r2SCAN predicts that MnPd5P (P4/mmm) (in the unit cell of MnNi5P) has a total magnetic moment per atom of 0.62 μB per atom. In experiments on unstrained MnPd5P (anti-CeCoIn5-type tetragonal, P4/mmm), the saturation moment per atom is 0.5714 μB (powder, 2 K, isothermal magnetization). PBEsol gives La2NiP2 (I4/mmm) a formation energy of -1.11 eV per atom.